Calculated properties

According to r2SCAN, Mn3BiSb2 (R-3m) has a formation energy of -0.14 eV per atom. According to r2SCAN+U, Cr8Tl4O25 (P1) has a formation energy of -1.58 eV per atom. At the r2SCAN level, FeNiP (Pnma) shows a formation energy of -0.44 eV per atom. According to r2SCAN, Pr2CaS4 (I-42d) has a formation energy of -2.40 eV per atom. According to r2SCAN+rVV10, HgMg2As2 (P3m1) has a formation energy of -0.43 eV per atom. According to r2SCAN+U, TiZrF6 (Fm-3m) has a formation energy of -3.77 eV per atom. At the PBE level, GdPt4In (F-43m) shows a formation energy of -0.81 eV per atom. According to r2SCAN, Co8Fe5Mn3 (Pm-3m) has a formation energy of -0.22 eV per atom. In experiments on LiClO4 (Pnma), the formation enthalpy is -381 kJ/mol (298.15 K, evaluated thermochemical table). According to HSE06, LiClO4 (F-43m) has a formation energy of -0.55 eV per atom. According to r2SCAN+rVV10, CsGaSe3 (P21/c) (no spin) has a formation energy of -0.94 eV per atom. At the r2SCAN level, Zn2Co3Fe11 (Pm-3m) shows a formation energy of -0.07 eV per atom. According to r2SCAN, Na2TiTeO6 (R-3) has a formation energy of -2.11 eV per atom.